Computed values

[SevenNet-0 (machine-learned potential)] tetragonal CuMg4Se5 [I4/mmm, #139]: bulk modulus = 61 GPa
[mBJ] cubic NiNaCsF6 [F-43m, #216] (remark: doubtful): orientationally averaged effective hole mass (harmonic average) = 5.001 m_e
[PBEsol] GeSi2O6 [C2]: shortest Ge–X distance (X in the first shell) = 1.740 Å, d_max from Ge to its first coordination shell = 1.743 Å
[r2SCAN] tetragonal Ni2La3B2N3 [I4/mmm, #139], -2.4% biaxial strain parallel to (001): calculated bandgap energy = 0.00 eV [measured: unstrained Ni2La3B2N3 (I4/mmm): band gap = 0 eV (a metal, no gap)]
[r2SCAN] cubic WMgSr2O6 [Fm-3m, #225]: calculated minimum vertical band gap = 3.297 eV [measured: WMgSr2O6 (I4/m): optical gap = 3.6 eV (at room temperature, from the onset of optical absorption)]
[PBE] Mn2HgSi [P4/mmm]: lowest ω_opt(Γ) (< 0 if imaginary) = 77.00 1/cm
[PBE] tetragonal InScN2 [P4/mmm, #123]: bulk modulus = 180 GPa
[WC] cubic CuTi3 [Pm-3n, #223] (remark: without LO-TO splitting): highest-frequency Γ mode without LO–TO splitting = 304 1/cm